DFT results

PBE0@PBE predicts that GaCdS2Cl (P2/m) has a theoretical band gap of 2.19 eV.
MACE-MPA-0 (machine-learned potential) gives SnGe3 (R3m) (-0.5% uniaxial strain along [11-20]) an energy relative to the unstrained cell of 0.149 meV/atom and a uniaxial stress, positive in tension of -0.364 GPa.
rVV10 predicts that MnNBr (P-6m2) (at 1 gigapascals) (remark: not the ground state) has a largest spin moment on one atom of 4.301 μB.
DFT (PBE) predicts that SiGeO4 (I-4m2) has a density of 4.597 g/cm³, a mean distance to the nearest neighbour of 1.814 Å, a lattice constant a of 3.651 Å, a lattice constant c of 8.930 Å and a mean distance from the Si site to its 6 nearest neighbours of 1.824 Å.
In the lab, Ba2YBiO6 (Fm-3m) shows a volume of 15.73 Å³/atom (diffraction). MACE-MPA-0+D3(BJ) (machine-learned potential) predicts that Ba2YBiO6 (P4/mmm) has a volume of 16.2 Å³ per atom.
PET-OMat-S (machine-learned potential) gives Sn2CuAg5 (Pm) a volume of 18.7 Å³ per atom.
DFT (PBE) predicts that Na2Ag3Cl5 (C2/m) (-3% biaxial strain in the (100) plane) has a theoretical band gap of 1.91 eV.
Measurements on unstrained PbO2 (plattnerite, P42/mnm) find a density of 9.375 g/cm³ (given as specific gravity). Measurements on unstrained PbO2 (rutile, P42/mnm) find a = 4.93, c = 3.37 Å. DFT (PBE) gives beta-lead dioxide (uniaxial strain ∥ [001]: -1%) a lattice constant a of 5.108 Å, a lattice constant c of 3.409 Å, a density of 8.932 g/cm³, a mean distance to the nearest neighbour of 2.198 Å, a shortest distance from O to its first shell of neighbours of 2.198 Å and a longest distance from O to its first shell of neighbours of 2.224 Å.
Measurements on unstrained Sb (amorphous) find a band gap of 0.1 eV. r2SCAN meta-GGA gives rhombohedral antimony (-2.25% axial strain along [1-100] at fixed cross-section) a theoretical band gap of 0.00 eV.
RPBE gives Al4Ce (I4/mmm) a theoretical band gap of 0.00 eV.
DFT (PBE) gives TiNb3Co4 (P4/mmm) (+1% biaxial strain in the (001) plane) a density of states within about 0.2 eV of the Fermi level of 0.941 states/eV per atom, a spin polarisation near the Fermi level of 34.62 %, a largest spin moment on one atom of 1.319 μB, an energy relative to the unstrained cell of 2.002 meV/atom and a mean in-plane stress, positive in tension of 2.348 GPa.
DFT (PBE) predicts that EuMnO2 (R-3m) (+2% biaxial strain in the (0001) plane, other dimensions held) (remark: not the ground state) has a mean Fermi velocity of 1.203 10⁵ m/s, a largest spin moment on one atom of 6.468 μB, an energy relative to the unstrained cell of 8.091 meV/atom and a mean in-plane stress, positive in tension of 4.890 GPa.